Y2IrO6 in P2_1/c; Boltzmann equation in r2SCAN (remark: without scattering by spins); κ_L,max/κ_L,min (r2SCAN, 300 K) 2.08; lattice thermal conductivity along the least conductive direction at room temperature (r2SCAN) 2.34 W/m-K; direction-averaged lattice contribution to the thermal conductivity at room temperature from Boltzmann transport theory at the r2SCAN level 3.75 W/m-K
Ga2TiO5 in Pnma; DFT (r2SCAN); density ρ 5.40 g/cm^3; energy relative to competing phases 178 meV per atom; cohesive energy E_c 5.44 eV per atom
orthorhombic Lu2Mo3O12; r2SCAN with independent particles and HSE06's gap, at 589 nm; optical birefringence at λ = 589 nm (provided ħω is below the direct bandgap) 0.008; n at 589 nm (for ħω < direct E_g) 1.83
KBaGdMo3O12 in C2; derived from displacements and Berry phases for the dielectric response (r2SCAN+U); mean polar phonon frequency 128 cm^-1
Ca2Ni4In3 in Cmce; DFT (r2SCAN); average volume per atom 18.2 Å3/atom
CaPdAlSi2 in I-4m2; DFT (r2SCAN); density ρ 4.35 g/cm^3; energy relative to competing phases -5 meV per atom; cohesive energy E_c 4.48 eV per atom; density of states at the Fermi level 0.21 per eV per atom
Ca5Ge2N6 in C2/c; DFT (r2SCAN); density ρ 3.65 g/cm^3; energy relative to competing phases 14 meV per atom; cohesive energy E_c 4.53 eV per atom
Sc5GeTe4 in C2/m; r2SCAN+rVV10, from the optical spectrum; free-carrier plasma frequency ω_p 2.99 eV
Mg3TcN4 in Pmn21, (010) surface; DFT (r2SCAN); E_vac − E_F 2.43 eV
RbBi4Se7(51-2) surface in C2/m; r2SCAN+rVV10; γ_surf 0.33 J/m²
antiperovskite Mn3InN(310) surface; DFT (r2SCAN); γ_surf 1.17 J/m²
HfMo2O8 in C2/m; Boltzmann equation in r2SCAN+rVV10; relative coherence contribution to the lattice thermal conductivity at room temperature (BTE, r2SCAN) 17.25 %; ratio of κ_L in the most conductive direction to that in the least conductive at room temperature (Boltzmann transport, r²SCAN) 2.00; lattice thermal conductivity along the least conductive direction at room temperature (BTE, r2SCAN) 1.53 W/m-K; mean ratio of phonon line width to phonon frequency at room temperature (DFT-BTE, r2SCAN) 4.39 %; average κ_lat (r2SCAN+vdW, 300 K) 2.25 W/m-K
Ag2HgSnS4 in I-42m; hybrid DFT (HSE06); calculated VBM–CBM gap 0.96 eV [experiment: Ag2HgSnS4 (wurtzite-stannite, Pmn21): band gap 1.32 eV]
Ca3Ga2Ge4O14 in P321; DFT (r2SCAN); ΔE_f -2.32 eV per atom
AgSn2Sb3 in Cc; DFT (r2SCAN); bulk elastic modulus 44 GPa
LaPdO3 in Pnma; DFT (r2SCAN); average volume per atom 13.0 Å3/atom [experiment: volume 12.86 Å³/atom (diffraction)]
Ca3ZnO in Cmcm; DFT (r2SCAN); density ρ 2.95 g/cm^3; energy relative to competing phases 141 meV per atom; cohesive energy E_c 3.36 eV per atom; density of states at the Fermi level 0.37 per eV per atom
DyGa in Cmcm; DFT (r2SCAN); ΔE_f -0.75 eV per atom
Zn3Mn9O16 in P-4m2; r2SCAN, for one domain at 0 K; magnitude of d_33 along [001] 0.0 pC/N
RaRhP in P213; DFT (r2SCAN); net magnetic moment μ 0.00 μ_B/atom
MgAg3 in I4/mmm; DFT (r2SCAN); net magnetic moment μ 0.00 μ_B/atom
MnTeO4 in P2/c; r2SCAN+U; bulk elastic modulus 139 GPa
ZrS in P4/nmm, wavelength: 930, thickness: 10; DFT (r2SCAN); CIELAB a* -2; b* value 6; metric chroma (C*) 7; flat-surface absorptance averaged over the solar spectrum 39 %; T_vis (daylight, 10 nm thick film) 39 %; photon-energy span of the hyperbolic band 0.00 eV
BaNb2O3(PO4)2 in R-3c; hybrid DFT (HSE06); calculated VBM–CBM gap 4.09 eV [experiment: BaNb2O3(PO4)2 (R-3m): band gap 3.55 eV (powder, UV/Vis spectroscopy)]
LiNbN2 in Pnma; DFT (r2SCAN); net magnetic moment μ 0.00 μ_B/atom
Pd5P in C2/m; DFT (r2SCAN); elastic shear modulus 31 GPa; modulus of elasticity 86 GPa
Ti4CN3 in I4/mmm; DFT (r2SCAN); density ρ 5.29 g/cm^3; cohesive energy E_c 6.82 eV per atom; density of states at the Fermi level 0.305 per eV per atom
hexagonal ZnS; r2SCAN+rVV10; aa component of the lattice thermal conductivity tensor at room temperature (BTE with r2SCAN force constants) 37.46 W/m-K; κ_lat,b (300 K, BTE, r2SCAN) 37.46 W/m-K; κ_L,c(300 K) from DFT (r2SCAN) + phonon BTE 38.30 W/m-K; Λ at κ_cum/κ_L = 0.5 (r2SCAN phonon BTE, 300 K) 352.7 nm; lattice contribution to the thermal conductivity at room temperature (directional average, single isotope per element, r2SCAN + BTE) 41.97 W/m-K; four-phonon contribution to the total scattering rate of heat-carrying phonons at room temperature (BTE, r2SCAN) 23.8 % [experiment: ZnS (phase not stated): thermal conductivity 27 W/(m K) (polycrystal, CVD, multispectral grade); ZnS (wurtzite, P63mc): thermal conductivity 27 W/(m K) (in the basal plane)]
HgBeSe2 in I-42d; full matrix elements in PBEsol, on HSE06's bands; μ_n computed using full matrix elements 420 cm²/(V s)
zincblende CdS; r2SCAN, for one domain at 0 K; magnitude of d_33 along [001] 0.0 pC/N
NbMo4 in R-3m; DFT (r2SCAN); average volume per atom 16.0 Å3/atom
ordered Ba0.25Sr0.75TiO3 in P4/mmm; HSE06, of the electrons alone, at long wavelengths; birefringence δ 0.001; refractive index n 2.268